Relaxed structures from a DFT study of interstitial P in Sb2Se3 (Pnma)

They can include metastable forms and reference structures, such as a clean host or a free molecule. Learned potentials proposed many of the starting structures, and made any amorphous part.

A periodic cell (PSb24Se36, atomic moments summing to 0.6 μB), relaxed in r2SCAN+rVV10 with forces of up to 0.14 eV/Å left:
61
Lattice="0 0 -11.609 0 -11.9659 0 -12.0115 0 0" pbc="T T T"
Sb -4.23 -5.092 -11.169
Sb -4.234 -9.062 -11.087
Sb -4.237 -1.109 -11.135
Se -10.481 -8.907 -10.966
Se -10.522 -4.924 -10.97
Se -10.537 -0.963 -10.971
Se -6.64 -9.057 -10.051
Se -6.585 -5.063 -10.027
Se -6.598 -1.118 -10.009
Sb -11.701 -10.899 -9.653
Sb -11.818 -2.949 -9.681
Sb -11.696 -6.914 -9.62
Se -3.368 -3.089 -9.362
Se -3.453 -11.044 -9.302
Se -3.434 -7.078 -9.315
Se -9.534 -10.877 -8.064
Se -9.672 -2.886 -8.101
Se -9.523 -6.877 -8.038
Sb -5.558 -3.067 -7.882
Sb -5.599 -7.049 -7.756
Sb -5.594 -11.066 -7.708
Se -0.807 -4.896 -7.351
Se -0.844 -0.886 -7.37
Se -0.682 -8.873 -7.297
Se -4.439 -9.044 -6.367
Se -4.416 -5.091 -6.391
Se -4.417 -1.087 -6.385
Sb -10.318 -8.893 -6.254
Sb -10.34 -4.868 -6.311
Sb -10.477 -0.879 -6.315
P -7.587 -4.329 -5.949
Se -7.818 -2.149 -5.557
Sb -1.761 -6.811 -5.379
Sb -1.784 -2.857 -5.393
Sb -1.807 -10.808 -5.338
Se -7.522 -7.315 -5.089
Se -7.472 -11.007 -5.049
Se -11.418 -10.852 -4.304
Se -11.381 -6.874 -4.305
Se -11.399 -2.886 -4.343
Sb -6.443 -5.251 -3.875
Sb -6.233 -9.13 -3.717
Sb -6.314 -1.005 -3.657
Se -2.514 -4.876 -3.554
Se -2.529 -8.854 -3.52
Se -2.535 -0.879 -3.549
Se -8.557 -5.055 -2.242
Se -8.518 -1.091 -2.161
Se -8.455 -9.09 -2.146
Sb -0.351 -8.845 -2.011
Sb -0.338 -4.871 -2.022
Sb -0.361 -0.866 -2.007
Se -5.363 -11.088 -1.403
Se -5.331 -7.067 -1.39
Se -5.328 -3.084 -1.425
Se -1.557 -2.862 -0.68
Se -1.535 -10.835 -0.626
Se -1.53 -6.844 -0.632
Sb -7.721 -7.108 -0.37
Sb -7.723 -3.13 -0.399
Sb -7.745 -11.078 -0.331

A periodic cell (PSb24Se36, atomic moments summing to 0.6 μB), relaxed in r2SCAN+rVV10 with forces of up to 0.14 eV/Å left:
61
Lattice="0 0 -11.609 0 -11.9659 0 -12.0115 0 0" pbc="T T T"
Se -10.464 -9.847 -11.469
Sb -4.172 -8.933 -11.249
Sb -4.239 -4.951 -11.17
Sb -4.24 -0.963 -11.132
Se -10.451 -4.847 -10.9
Se -10.567 -1.116 -10.812
P -9.609 -8.12 -10.357
Se -6.572 -8.94 -10.194
Se -6.633 -4.993 -10.112
Se -6.625 -0.994 -10.066
Sb -11.624 -6.801 -9.575
Sb -11.823 -11.14 -9.528
Sb -11.786 -3.033 -9.544
Se -3.437 -6.956 -9.367
Se -3.47 -10.94 -9.344
Se -3.451 -2.98 -9.313
Se -9.617 -10.902 -7.998
Se -9.622 -2.99 -7.906
Sb -5.646 -10.93 -7.792
Sb -5.609 -6.93 -7.808
Se -9.559 -6.801 -7.8
Sb -5.64 -2.95 -7.801
Se -0.714 -8.895 -7.191
Se -0.707 -0.955 -7.206
Se -0.7 -4.921 -7.04
Se -4.453 -8.933 -6.433
Se -4.465 -4.947 -6.405
Se -4.496 -0.94 -6.411
Sb -10.32 -0.945 -6.184
Sb -10.354 -8.938 -6.134
Sb -10.319 -4.865 -6.003
Sb -1.824 -10.895 -5.317
Sb -1.803 -6.884 -5.303
Se -7.549 -10.983 -5.179
Se -7.502 -7.014 -5.154
Se -7.553 -3.023 -5.181
Sb -1.831 -2.949 -5.235
Se -11.447 -10.918 -4.246
Se -11.458 -6.965 -4.162
Se -11.455 -2.86 -4.17
Sb -6.276 -9.001 -3.858
Sb -6.369 -5.003 -3.805
Sb -6.409 -1.012 -3.821
Se -2.618 -8.939 -3.505
Se -2.576 -0.922 -3.462
Se -2.536 -4.931 -3.426
Se -8.448 -8.978 -2.271
Se -8.554 -4.976 -2.24
Se -8.591 -0.989 -2.238
Sb -0.425 -8.96 -2.062
Sb -0.325 -4.913 -1.922
Sb -0.429 -0.929 -1.907
Se -5.214 -10.991 -1.563
Se -5.151 -6.964 -1.591
Se -5.363 -2.978 -1.482
Se -1.625 -10.925 -0.552
Sb -7.62 -10.979 -0.514
Sb -7.599 -7.015 -0.494
Se -1.378 -6.953 -0.518
Se -1.57 -2.947 -0.547
Sb -7.741 -2.999 -0.445

A periodic cell (PSb24Se36, charge +3), relaxed in r2SCAN+rVV10 with forces of up to 0.13 eV/Å left:
61
Lattice="0 0 -11.609 0 -11.9659 0 -12.0115 0 0" pbc="T T T"
Se -10.628 -1.064 -11.151
Sb -4.257 -0.973 -11.165
Sb -4.23 -8.94 -11.078
Sb -4.238 -4.987 -11.099
Se -10.52 -9.019 -10.967
Se -10.526 -5.042 -10.987
Se -6.631 -8.935 -10.058
Se -6.633 -5.018 -10.067
Se -6.593 -0.999 -10.039
Sb -11.888 -11.004 -9.885
Sb -11.9 -3.05 -9.891
Sb -11.76 -7.021 -9.624
Se -3.434 -10.938 -9.339
Se -3.429 -6.973 -9.279
Se -3.419 -3.011 -9.346
Se -9.631 -11.183 -8.235
Se -9.634 -2.863 -8.24
Se -9.542 -7.003 -8.103
Sb -5.604 -10.948 -7.776
Sb -5.587 -2.959 -7.794
Sb -5.595 -6.951 -7.686
Se -0.723 -1.013 -7.464
Se -0.672 -9.011 -7.346
Se -0.67 -4.968 -7.328
P -10.518 -1.043 -7.22
Se -4.47 -8.966 -6.353
Se -4.412 -0.965 -6.43
Sb -10.313 -8.978 -6.297
Sb -10.295 -5.055 -6.306
Se -4.469 -4.929 -6.345
Sb -1.751 -6.965 -5.499
Sb -1.826 -10.942 -5.366
Sb -1.813 -3.007 -5.382
Se -7.5 -11.056 -5.166
Se -7.485 -2.947 -5.16
Se -7.557 -7.012 -5.143
Sb -9.672 -1.031 -4.708
Se -11.312 -7.006 -4.485
Se -11.415 -10.898 -4.283
Se -11.411 -3.083 -4.277
Sb -6.421 -8.971 -3.735
Sb -6.405 -5.048 -3.71
Sb -6.222 -1.012 -3.697
Se -2.468 -8.954 -3.605
Se -2.454 -5.008 -3.613
Se -2.566 -0.998 -3.581
Se -8.583 -9.012 -2.18
Se -8.579 -4.96 -2.185
Se -8.406 -0.995 -2.083
Sb -0.327 -8.916 -1.98
Sb -0.321 -5.034 -1.956
Sb -0.395 -0.986 -2.013
Se -5.399 -6.976 -1.533
Se -5.346 -10.939 -1.422
Se -5.348 -3.019 -1.432
Se -1.587 -10.892 -0.703
Se -1.602 -6.967 -0.659
Se -1.588 -3.027 -0.71
Sb -7.761 -6.987 -0.436
Sb -7.693 -10.899 -0.285
Sb -7.698 -3.065 -0.3

A periodic cell (PSb48Se72, charge +3), relaxed in r2SCAN+rVV10:
121
Lattice="0 11.9659 11.609 0 11.9659 -11.609 -12.0115 0 11.609" pbc="T T T"
Se -0.622 10.972 -7.305
Se -0.647 14.97 -7.265
Sb -1.733 12.952 -5.419
Sb -1.756 9 -5.307
Sb -6.348 10.98 -3.911
Se -2.509 10.923 -3.566
Se -2.526 14.924 -3.588
Se -2.503 6.971 -3.548
Sb -0.256 19.212 -2.255
Se -8.477 11.03 -2.24
Sb -0.315 14.838 -2.147
Sb -0.339 6.985 -1.955
Sb -0.327 10.912 -1.958
Sb -0.332 3.032 -1.948
Se -5.386 8.966 -1.526
Se -5.305 16.908 -1.453
Se -5.335 12.94 -1.398
Se -1.684 16.937 -0.842
Se -1.506 12.912 -0.66
Se -1.479 21.04 -0.673
Se -1.539 5.016 -0.603
Se -1.541 8.951 -0.603
Sb -7.743 9.01 -0.415
Sb -7.792 12.948 -0.398
Sb -4.217 19.083 0.332
Sb -4.411 14.735 0.353
Sb -4.281 6.958 0.452
Sb -4.221 10.875 0.598
Se -10.467 11.014 0.618
P -1.808 16.102 1.216
Se -6.671 6.976 1.485
Se -6.655 10.915 1.532
Se -6.662 14.952 1.566
Sb -11.655 12.987 1.988
Se -3.469 21.024 2.222
Se -3.483 4.983 2.252
Se -3.476 8.906 2.324
Se -3.494 12.887 2.282
Se -3.169 17.368 2.384
Se -9.457 9.004 3.521
Se -9.474 12.995 3.553
Se -9.521 16.969 3.566
Sb -5.638 4.989 3.84
Sb -5.663 20.95 3.784
Sb -5.671 8.956 3.899
Sb -5.68 12.971 3.86
Se -0.529 18.871 4.174
Se -0.548 14.99 4.287
Sb -5.974 16.969 4.324
Se -0.656 7.016 4.357
Se -0.644 10.949 4.368
Se -4.461 3 5.188
Se -4.448 6.96 5.215
Se -4.472 10.959 5.205
Se -4.445 14.991 5.151
Se -4.458 18.959 5.161
Se -4.485 22.944 5.164
Sb -10.228 10.946 5.297
Sb -10.248 18.94 5.316
Sb -10.214 7.013 5.381
Sb -10.268 14.95 5.382
Sb -1.734 5.009 6.217
Sb -1.757 9.055 6.231
Sb -1.718 16.944 6.244
Sb -1.753 12.975 6.299
Se -7.548 1.018 6.404
Se -7.533 8.917 6.44
Se -7.534 4.963 6.474
Se -7.519 12.95 6.455
Se -7.543 16.971 6.51
Se -7.53 20.964 6.457
Se -11.346 8.944 7.244
Se -11.325 5.011 7.268
Se -11.39 12.962 7.329
Se -11.379 16.974 7.326
Sb -6.347 2.987 7.794
Sb -6.332 6.954 7.811
Sb -6.362 10.941 7.788
Sb -6.332 14.857 7.942
Sb -6.33 19.046 7.973
Se -2.529 7.001 8.066
Se -2.514 11.06 8.075
Se -2.503 15.012 8.065
Se -8.563 14.984 9.344
Se -8.493 2.979 9.405
Se -8.489 6.952 9.396
Se -8.53 10.925 9.359
Se -8.558 18.949 9.368
Sb -0.325 11.093 9.684
Se -5.405 12.991 10.043
Se -5.347 9.009 10.106
Se -5.405 16.966 10.117
Se -1.552 13.06 11.017
Sb -7.779 12.927 11.133
Sb -7.698 4.98 11.214
Sb -7.722 8.934 11.202
Sb -7.775 16.951 11.217
Sb -4.237 11.023 12.098
Sb -4.28 14.973 12.079
Se -10.462 6.984 12.239
Se -10.475 10.96 12.209
Se -10.461 14.953 12.243
Se -10.55 18.905 12.233
Se -10.465 3.033 12.253
Se -6.548 6.984 13.078
Se -6.645 11.013 13.086
Se -6.669 14.963 13.101
Sb -11.672 12.993 13.526
Sb -11.694 5.014 13.55
Sb -11.663 8.985 13.561
Sb -11.658 20.936 13.576
Sb -11.428 16.959 13.819
Se -3.48 12.998 13.884
Se -9.469 8.978 15.128
Se -9.49 12.951 15.14
Se -9.285 16.932 15.263
Sb -5.672 12.992 15.443
Sb -10.203 11.032 16.851
Sb -10.253 14.943 17.104
Se -11.354 13.003 18.895
Se -11.414 9.007 19.029

A periodic cell (PSb24Se36, charge +2, atomic moments summing to 0.6 μB), relaxed in r2SCAN+rVV10 with forces of up to 0.14 eV/Å left:
61
Lattice="0 0 -11.609 0 -11.9659 0 -12.0115 0 0" pbc="T T T"
Sb -4.458 -4.687 -11.285
Sb -4.312 -8.984 -11.228
Sb -4.287 -0.869 -11.122
Se -10.544 -9.055 -11.004
Se -10.553 -5.093 -10.999
Se -10.522 -1.13 -11.026
P -1.983 -5.994 -10.437
Se -6.674 -8.919 -10.144
Se -6.728 -4.939 -10.059
Se -6.708 -0.928 -10.144
Sb -11.705 -11.053 -9.705
Sb -11.758 -3.116 -9.711
Se -3.519 -10.93 -9.375
Sb -11.576 -7.063 -9.446
Se -3.541 -2.88 -9.391
Se -3.256 -7.353 -9.19
Se -9.515 -11.069 -8.114
Se -9.551 -3.072 -8.106
Se -9.366 -7.06 -7.981
Sb -5.704 -10.879 -7.76
Sb -5.714 -2.902 -7.797
Sb -5.808 -6.876 -7.48
Se -0.598 -9.046 -7.331
Se -0.588 -5.107 -7.321
Se -0.682 -1.02 -7.252
Se -4.454 -4.869 -6.465
Se -4.467 -8.906 -6.419
Sb -10.239 -1.127 -6.387
Se -4.512 -0.904 -6.439
Sb -10.243 -9.099 -6.259
Sb -10.245 -5.068 -6.207
Sb -1.775 -11.076 -5.366
Sb -1.718 -7.063 -5.417
Sb -1.766 -3.036 -5.377
Se -7.564 -10.917 -5.177
Se -7.495 -6.947 -5.19
Se -7.574 -2.972 -5.222
Se -11.353 -7.061 -4.333
Se -11.397 -3.088 -4.32
Se -11.406 -11.017 -4.237
Sb -6.43 -0.965 -3.894
Sb -6.389 -4.905 -3.768
Sb -6.36 -8.982 -3.716
Se -2.546 -5.044 -3.631
Se -2.524 -1.076 -3.588
Se -2.528 -9.009 -3.55
Se -8.569 -8.893 -2.259
Se -8.583 -4.943 -2.273
Se -8.57 -0.957 -2.267
Sb -0.269 -9.213 -2.196
Sb -0.372 -4.977 -2.117
Sb -0.331 -1.086 -1.987
Se -5.427 -10.918 -1.532
Se -5.411 -6.895 -1.504
Se -5.422 -2.91 -1.532
Se -1.811 -6.992 -0.839
Se -1.521 -11.047 -0.697
Se -1.569 -3.044 -0.671
Sb -7.846 -2.891 -0.459
Sb -7.797 -10.881 -0.41
Sb -7.779 -6.903 -0.412

A periodic cell (PSb24Se36, charge +1), relaxed in r2SCAN+rVV10 with forces of up to 0.13 eV/Å left:
61
Lattice="0 0 -11.609 0 -11.9659 0 -12.0115 0 0" pbc="T T T"
Sb -4.255 -8.884 -11.156
Sb -4.275 -4.91 -11.176
Sb -4.232 -0.907 -11.208
Se -10.334 -0.531 -11.051
Se -10.539 -9.107 -10.962
Se -10.619 -5.38 -10.932
P -10.046 -2.609 -10.261
Se -6.607 -0.94 -10.154
Se -6.636 -8.928 -10.092
Se -6.649 -4.921 -10.109
Sb -0.356 -3.643 -9.959
Sb -11.903 -7.27 -9.719
Sb -11.858 -10.975 -9.554
Se -3.446 -10.909 -9.36
Se -3.512 -2.918 -9.361
Se -3.47 -6.912 -9.34
Se -9.672 -7.102 -8.053
Se -9.277 -2.818 -8.138
Se -9.617 -10.964 -8.015
Sb -5.628 -10.898 -7.793
Sb -5.658 -6.907 -7.799
Sb -5.686 -2.917 -7.756
Se -0.684 -1.091 -7.334
Se -0.721 -5.035 -7.215
Se -0.717 -9.031 -7.145
Se -4.493 -8.888 -6.412
Se -4.497 -4.91 -6.408
Se -4.471 -0.921 -6.415
Sb -10.337 -1.017 -6.272
Sb -10.267 -9.045 -6.243
Sb -10.353 -5.193 -6.211
Sb -1.8 -10.981 -5.367
Sb -1.822 -7.01 -5.361
Sb -1.787 -3.02 -5.372
Se -7.559 -10.963 -5.204
Se -7.6 -6.967 -5.219
Se -7.582 -2.982 -5.195
Se -11.416 -11.028 -4.296
Se -11.384 -6.947 -4.326
Se -11.429 -3.041 -4.262
Sb -6.366 -0.985 -3.851
Sb -6.426 -8.956 -3.836
Sb -6.437 -4.974 -3.837
Se -2.508 -9.001 -3.542
Se -2.548 -5.01 -3.527
Se -2.505 -1.036 -3.503
Se -8.584 -8.924 -2.253
Se -8.524 -0.958 -2.265
Se -8.598 -4.955 -2.222
Sb -0.251 -0.923 -2.189
Sb -0.315 -5.044 -2.14
Sb -0.36 -9.012 -1.92
Se -5.274 -10.906 -1.573
Se -5.205 -2.962 -1.611
Se -5.374 -6.937 -1.496
Se -1.585 -7.021 -0.654
Se -1.438 -2.979 -0.702
Se -1.511 -10.997 -0.634
Sb -7.649 -10.944 -0.489
Sb -7.598 -2.964 -0.51
Sb -7.751 -6.975 -0.448

A periodic cell (PSb24Se36, charge +1), relaxed in r2SCAN+rVV10 with forces of up to 0.14 eV/Å left:
61
Lattice="0 0 -11.609 0 -11.9659 0 -12.0115 0 0" pbc="T T T"
Sb -4.293 -9.012 -11.215
Sb -4.345 -4.963 -11.211
Sb -4.321 -0.966 -11.191
Se -10.503 -1.05 -10.962
Se -10.47 -9.01 -10.916
Se -10.563 -5.026 -10.756
Se -6.666 -8.968 -10.109
Se -6.715 -5.011 -10.123
Se -6.686 -1 -10.111
Sb -11.638 -11.013 -9.618
Se -3.5 -10.965 -9.407
Sb -11.747 -7.093 -9.405
Se -3.493 -7.026 -9.44
Se -3.539 -3.005 -9.381
Sb -11.761 -2.932 -9.417
Se -9.505 -11.009 -8.02
Sb -5.681 -7.068 -7.962
Se -9.508 -7.006 -7.994
Se -9.516 -2.988 -8.019
Sb -5.689 -10.927 -7.807
Sb -5.739 -2.831 -7.849
Se -0.571 -4.997 -7.278
Se -0.601 -9.001 -7.2
Se -0.626 -0.978 -7.248
Se -4.223 -4.957 -6.768
Se -4.495 -8.968 -6.466
Se -4.486 -0.939 -6.467
Sb -10.246 -1.017 -6.182
Sb -10.206 -9.013 -6.144
Sb -10.222 -5.004 -6.141
Sb -1.741 -2.906 -5.388
Sb -1.582 -7.022 -5.319
Se -7.557 -11.022 -5.206
Sb -1.757 -10.933 -5.22
Se -7.514 -6.988 -5.181
Se -7.428 -3.078 -5.224
P -4.302 -5.906 -4.703
Se -11.352 -10.991 -4.256
Se -11.202 -7.002 -4.267
Se -11.405 -3.037 -4.29
Sb -6.372 -9.004 -3.874
Sb -6.371 -1.051 -3.865
Sb -6.524 -5.044 -3.558
Se -2.552 -4.92 -3.59
Se -2.447 -8.932 -3.489
Se -2.512 -0.996 -3.505
Se -8.574 -9.008 -2.298
Se -8.591 -1.038 -2.294
Se -8.948 -4.974 -2.091
Sb -0.263 -8.949 -1.878
Sb -0.318 -1.007 -1.918
Se -5.491 -6.979 -1.554
Se -5.411 -11.005 -1.499
Sb -12.008 -4.983 -1.45
Se -5.467 -3.021 -1.509
Se -1.518 -10.936 -0.612
Se -1.521 -6.975 -0.558
Se -1.537 -2.984 -0.573
Sb -7.83 -11.02 -0.525
Sb -7.881 -7.008 -0.454
Sb -7.871 -3.023 -0.43

A periodic cell (PSb24Se36, atomic moments summing to 0.6 μB), relaxed in r2SCAN+rVV10 with forces of up to 0.17 eV/Å left:
61
Lattice="0 0 -11.609 0 -11.9659 0 -12.0115 0 0" pbc="T T T"
Sb -4.17 -9.01 -11.065
Sb -4.196 -5.066 -11.146
Sb -4.174 -1.075 -11.142
Se -10.459 -8.996 -10.966
Se -10.484 -1.036 -10.981
Se -10.527 -5 -10.949
Se -6.547 -9.136 -9.986
Se -6.561 -5.039 -10.001
Se -6.553 -1.064 -10.048
Sb -11.661 -10.992 -9.656
Sb -11.78 -3.008 -9.674
Sb -11.692 -7.005 -9.634
Se -3.305 -3.063 -9.351
Se -3.369 -11.039 -9.287
Se -3.421 -7.039 -9.254
Se -9.493 -10.96 -8.056
Se -9.616 -2.97 -8.083
Se -9.517 -6.961 -8.049
Sb -5.502 -2.966 -7.88
Sb -5.532 -10.977 -7.765
Sb -5.642 -7.027 -7.757
Se -0.842 -4.945 -7.369
Se -0.657 -8.952 -7.284
Se -0.77 -0.949 -7.33
Se -4.421 -8.985 -6.356
Se -4.362 -1.009 -6.401
Sb -10.286 -8.953 -6.264
Se -4.647 -5.006 -6.305
Sb -10.406 -4.934 -6.29
Sb -10.379 -0.967 -6.311
Se -7.506 -2.229 -5.741
Sb -1.756 -10.91 -5.351
Sb -1.781 -6.932 -5.375
Sb -1.845 -2.945 -5.428
Se -7.45 -10.927 -5.067
Se -7.563 -7.222 -5.115
P -8.438 -3.841 -4.505
Se -11.46 -2.995 -4.385
Se -11.389 -10.924 -4.281
Se -11.39 -6.928 -4.328
Sb -6.24 -9.032 -3.755
Sb -6.448 -5.235 -3.809
Sb -6.242 -0.911 -3.776
Se -2.544 -4.962 -3.559
Se -2.502 -0.954 -3.551
Se -2.5 -8.926 -3.52
Se -8.447 -1.123 -2.22
Se -8.429 -9.043 -2.14
Sb -0.318 -8.915 -2.013
Se -8.499 -5.215 -1.996
Sb -0.366 -4.941 -2.03
Sb -0.326 -0.941 -2.022
Se -5.284 -11.045 -1.444
Se -5.285 -3.078 -1.397
Se -5.302 -7.082 -1.297
Se -1.534 -2.928 -0.665
Se -1.488 -10.916 -0.639
Se -1.524 -6.922 -0.62
Sb -7.685 -11.09 -0.429
Sb -7.66 -3.096 -0.331
Sb -7.682 -7.157 -0.242

A periodic cell (PSb24Se36, atomic moments summing to 0.6 μB), relaxed in r2SCAN+rVV10 with forces of up to 0.11 eV/Å left:
61
Lattice="0 0 -11.609 0 -11.9659 0 -12.0115 0 0" pbc="T T T"
Se -10.194 -1.978 -11.35
Sb -4.252 -9.011 -11.196
Sb -4.213 -1.003 -11.208
Sb -4.188 -5.015 -11.143
Se -10.511 -8.76 -10.9
Se -10.548 -5.055 -10.806
Se -6.605 -1.039 -10.16
Se -6.636 -8.999 -10.107
Se -6.587 -5.023 -10.099
Sb -11.644 -10.793 -9.648
Sb -11.826 -6.946 -9.534
Sb -11.742 -3.085 -9.455
Se -3.437 -10.977 -9.377
Se -3.426 -3.01 -9.354
Se -3.428 -7.006 -9.331
Se -9.513 -10.919 -8.039
Se -9.609 -6.925 -7.951
Se -9.54 -2.926 -7.958
Sb -5.61 -10.949 -7.815
Sb -5.606 -6.965 -7.806
Sb -5.6 -2.992 -7.804
Se -0.645 -4.877 -7.199
Se -0.677 -0.898 -7.209
Se -0.685 -8.902 -7.148
Se -4.419 -0.981 -6.468
Se -4.446 -8.972 -6.428
Se -4.452 -4.966 -6.409
Sb -10.286 -8.896 -6.169
Sb -10.295 -0.918 -6.191
Sb -10.274 -4.933 -6.132
Sb -1.78 -10.842 -5.33
Sb -1.772 -6.882 -5.27
Sb -1.767 -2.869 -5.314
Se -7.487 -11.041 -5.193
Se -7.536 -7.062 -5.189
Se -7.491 -3.029 -5.179
Se -11.374 -6.91 -4.253
Se -11.435 -10.892 -4.19
Se -11.396 -2.882 -4.235
Sb -6.221 -1.045 -3.883
Sb -6.362 -9.037 -3.81
Sb -6.371 -5.05 -3.83
Se -2.535 -8.851 -3.49
Se -2.488 -4.889 -3.474
Se -2.58 -0.906 -3.531
Se -8.542 -5.014 -2.251
Se -8.375 -1.041 -2.296
Se -8.545 -9.022 -2.234
Sb -0.39 -0.825 -2.058
Sb -0.368 -8.844 -1.932
Sb -0.349 -4.835 -1.876
Se -5.213 -10.974 -1.556
Se -5.12 -3.042 -1.612
Se -5.341 -7.001 -1.506
Se -1.601 -10.812 -0.621
Se -1.561 -6.847 -0.558
Se -1.517 -2.853 -0.555
Sb -7.677 -11.03 -0.495
Sb -7.502 -3.036 -0.537
Sb -7.707 -7.006 -0.441
P -10.416 -11.761 -0.053

A periodic cell (PSb48Se72, atomic moments summing to 0.6 μB), relaxed in r2SCAN+rVV10:
121
Lattice="0 11.9659 11.609 0 11.9659 -11.609 -12.0115 0 11.609" pbc="T T T"
Se -0.63 10.97 -7.275
Se -0.631 14.963 -7.279
Sb -1.714 8.931 -5.367
Sb -1.704 12.967 -5.355
Sb -6.421 10.916 -3.955
Se -2.447 10.892 -3.588
Se -2.444 15.044 -3.585
Se -2.524 6.982 -3.532
Se -4.803 12.966 -2.783
Se -8.5 11.028 -2.186
Sb -0.368 2.998 -1.959
Sb -0.365 6.98 -1.954
Sb -0.323 10.955 -1.953
Sb -0.322 14.972 -1.957
Sb -0.368 18.949 -1.955
Se -5.339 9.067 -1.425
Se -5.339 16.87 -1.425
P -5.481 12.988 -0.733
Se -1.56 12.967 -0.653
Se -1.557 5 -0.596
Se -1.556 8.984 -0.611
Se -1.554 16.948 -0.606
Se -1.56 20.937 -0.596
Sb -7.718 8.979 -0.38
Sb -8.001 12.951 -0.343
Sb -4.259 7.009 0.508
Sb -4.255 18.95 0.518
Sb -4.253 10.983 0.615
Sb -4.235 14.985 0.599
Se -10.516 10.939 0.666
Se -6.654 6.992 1.536
Se -6.636 10.946 1.694
Se -6.621 15.001 1.688
Sb -11.67 12.968 2.018
Se -3.5 4.984 2.297
Se -3.511 20.96 2.305
Se -3.454 8.893 2.392
Se -3.439 12.974 2.397
Se -3.454 17.065 2.401
Se -9.5 8.963 3.565
Se -9.487 12.965 3.569
Se -9.495 16.967 3.566
Sb -5.676 5.016 3.869
Sb -5.66 8.976 3.882
Sb -5.668 12.983 3.894
Sb -5.661 16.985 3.884
Sb -5.69 20.945 3.878
Se -0.645 7.033 4.301
Se -0.684 10.984 4.332
Se -0.684 14.946 4.332
Se -0.653 18.909 4.306
Se -4.514 2.988 5.227
Se -4.516 22.964 5.224
Se -4.496 6.941 5.277
Se -4.497 10.959 5.252
Se -4.497 14.999 5.254
Se -4.508 19.02 5.292
Sb -10.276 6.95 5.355
Sb -10.254 10.954 5.377
Sb -10.255 14.973 5.371
Sb -10.265 18.978 5.371
Sb -1.706 5.036 6.245
Sb -1.765 8.984 6.27
Sb -1.773 12.964 6.278
Sb -1.767 16.944 6.276
Se -7.697 5.108 6.387
Se -7.72 20.806 6.383
Se -7.572 8.966 6.496
Se -7.549 12.96 6.481
Se -7.579 16.946 6.496
Se -11.387 4.981 7.306
Se -11.335 8.944 7.293
Se -11.346 12.968 7.316
Se -11.336 16.99 7.293
Sb -6.429 3.025 7.645
Sb -6.405 6.955 7.8
Sb -6.373 10.955 7.839
Sb -6.373 14.957 7.84
Sb -6.419 18.962 7.787
Se -2.526 6.985 8.075
Se -2.544 10.966 8.088
Se -2.541 14.963 8.09
Se -8.496 2.93 9.428
Se -8.539 6.935 9.439
Se -8.551 10.966 9.401
Se -8.55 14.968 9.404
Se -8.548 18.99 9.438
Sb -0.375 10.966 9.65
Se -5.383 8.963 10.159
Se -5.389 12.97 10.156
Se -5.381 16.976 10.16
Se -1.55 12.971 11.005
Sb -7.713 4.967 11.242
Sb -7.766 8.961 11.207
Sb -7.777 12.958 11.206
Sb -7.763 16.954 11.21
Sb -4.289 10.974 12.075
Sb -4.287 14.983 12.069
Se -10.505 10.979 12.248
Se -10.498 14.947 12.249
Se -10.519 3.022 12.275
Se -10.497 6.993 12.269
Se -10.5 18.934 12.268
Se -6.657 6.977 13.142
Se -6.667 10.975 13.141
Se -6.664 14.963 13.139
Sb -11.69 5.019 13.635
Sb -11.699 8.984 13.61
Sb -11.701 12.968 13.595
Sb -11.694 16.944 13.608
Sb -11.693 20.918 13.629
Se -3.489 12.973 13.885
Se -9.518 9.008 15.151
Se -9.533 12.966 15.154
Se -9.512 16.921 15.151
Sb -5.679 12.979 15.407
Sb -10.306 10.975 16.963
Sb -10.308 14.949 16.968
Se -7.625 12.955 17.983
Se -11.388 8.984 18.918
Se -11.402 12.965 18.93
